Computed values

Within PBE, TbOBr (P4/nmm, No. 129) (remark: 4f levels left out) is found to have a calculated VBM–CBM gap of 4.56 eV.

Ba2Fe5O10 (P1) was studied in r²SCAN+U, where its crystallographic density D_x equals 4.88 g/cc and its formation energy ΔE_cp relative to the most competing phases equals 90 meV/atom.

Within r2SCAN, cadmium thiogallate (P-42c, No. 112) is found to have a volume of 22.9 Å3/atom. Measurements on CdGa2S4 (I-4) find a volume of 22.37 Å³/atom (diffraction).

Within r²SCAN+rVV10, HgPdF4 (I4/mcm, No. 140) is found to have a net magnetic moment μ of 0.00 μB per atom.

Cs2NaSe2 (I4/mmm, No. 139) was studied in PBE, where its net magnetic moment μ equals 0.00 μB per atom.

NaAgF3 (Pnma, No. 62) was studied in r2SCAN, where its E_f equals -1.98 eV/atom.

Li2SrCrN3 (Pbca, No. 61) was studied in r2SCAN, where its E_f equals -0.93 eV/atom.

Mn2ZnGa (P4/mmm, No. 123) was studied in PBE, where its net magnetic moment μ equals 1.34 μB per atom.

Sc4Rh7Si6 (Im-3m, No. 229) was studied in PBEsol, where its crystallographic density D_x equals 7.06 g/cc and its electronic DOS g(E_F) equals 0.50 per eV per atom.

Within r2SCAN, Sr2ScF7 (P21/c, No. 14) is found to have a volume of 13.6 Å3/atom.

Within r2SCAN, V2MnSi6 (C222, No. 21) is found to have an E_f of -0.37 eV/atom.

Within r²SCAN+U, Tl2FePdF6 (P4/mmm, No. 123) is found to have a highest magnetic moment on any atom of 3.41 μB, a saturation magnetic polarisation J_s of 0.00 T and a lowest energy among non-FM spin configurations, referenced to FM of -180 meV per magnetic atom.